r2SCAN gives Si2N2O (Cmc21) (+3.38% shear strain between [001] and [100]) an εs of 5.9. In experiments on unstrained Si2N2O (Cmc21), the static permittivity is 6.17 (dielectric measurement at 1 MHz).